Computed values

When Ag3Zn3Al (space group P63/m) is calculated with r2SCAN, the density of states N(E) averaged over approximately E_F ± 0.4 eV is 0.235 states/eV per atom. When a neutral Ag vacancy (site 4 of 5) in Ag₅Cu₄ (space group I4mm, #107) (36-site supercell) is calculated with PBEsol (remark: doubtful: it relaxed to a cell whose proportions differ from the given one's by over 8%), the density of states N(E) averaged over approximately E_F ± 0.4 eV is 0.298 states/eV per atom. When a neutral Sb-on-Se antisite defect in Sb₆S₂Se₂Te₅ (space group P1̄, #2) (30-site supercell) is calculated with BEEF-vdW, the density of states N(E) averaged over approximately E_F ± 0.4 eV is 0.309 states/eV per atom. We ran HSE06 on Zr5Pb3As (space group P63/mcm) and found that its density of states N(E) averaged over approximately E_F ± 0.4 eV is 0.396 states/eV per atom. When Ag substituting for Ta in TaB (space group Cmcm) (1 in 14) is calculated with PBEsol, the density of states N(E) averaged over approximately E_F ± 0.4 eV is 0.255 states/eV per atom. When RhPt2Pd8 (space group C2/m) is calculated with PBEsol, the density of states N(E) averaged over approximately E_F ± 0.4 eV is 1.657 states/eV per atom, the Voigt–Reuss–Hill shear modulus is 65.14 GPa, the modulus of elasticity (Hill average) is 178.4 GPa, the Voigt-Reuss-Hill Poisson ratio ν_VRH is 0.370, the polycrystalline longitudinal sound velocity is 4.746 km s⁻¹ and the transverse elastic wave velocity in the polycrystal is 2.159 km s⁻¹. We ran HISS on Th3P4-type La₃Se₄ and found that its density of states N(E) averaged over approximately E_F ± 0.4 eV is 0.593 states/eV per atom. We ran mBEEF on Ba3Sc2BiO9 (space group P-3m1) and found that its density of states N(E) averaged over approximately E_F ± 0.4 eV is 0.614 states/eV per atom. We ran PBEsol on the neutral Al self-interstitial in In₂AlTe₄ (space group I4̄2m, #121) (28-site supercell) and found that its density of states N(E) averaged over approximately E_F ± 0.4 eV is 0.250 states/eV per atom. We ran PBEsol on Nb at the vanadium position in Ti₂V₂GeSi (space group P4mm, #99) (1 in every 8 substituted) and found that its density of states N(E) averaged over approximately E_F ± 0.4 eV is 0.585 states/eV per atom. We ran SCAN+rVV10 on a neutral Zr-on-Al antisite defect (site 2 of 2) in Hf₁₂ZrAl₃ (space group P4/mmm, #123) (32-site supercell) and found that its density of states N(E) averaged over approximately E_F ± 0.4 eV is 1.032 states/eV per atom. We ran SG4 on Ti₂Ni₂Cu₂InAl (space group P4̄m2, #115) and found that its density of states N(E) averaged over approximately E_F ± 0.4 eV is 0.524 states/eV per atom. We ran vdW-DF2 on a neutral N vacancy in MnFe2ZnN (space group P4/mmm) (30-atom cell) and found that its density of states N(E) averaged over approximately E_F ± 0.4 eV is 1.027 states/eV per atom, its spin polarization around the Fermi energy is -20.47 %, its net spin magnetisation per cell is 32.73 μ_B and its largest single-site spin moment (m_max) is 2.682 μ_B. When VWRh₆ (space group P6̄m2, #187) is calculated with r2SCAN, the density of states N(E) averaged over approximately E_F ± 0.4 eV is 0.678 states/eV per atom. Measurements on CoFe0.5Al0.5 (Pm-3m) find an ordered moment of 2.68 μB (film, 10 nm, for Fe, 300 K, XMCD sum rules). When full-Heusler Co₂FeAl is calculated with HSE06 (remark: doubtful: the cells may be in different spin or electronic states, so their differences needn't come from the stated change), the density of states N(E) averaged over approximately E_F ± 0.4 eV is 0.490 states/eV per atom, the spin polarization around the Fermi energy is -43.48 % and the largest single-site spin moment (m_max) is 3.173 μ_B. We ran r2SCAN on Pt at the Co position (site 2 of 2) in Co₆Hf₂ZrSi₆ (space group C2/m, #12) (1 in every 12 substituted) and found that its density of states N(E) averaged over approximately E_F ± 0.4 eV is 0.488 states/eV per atom.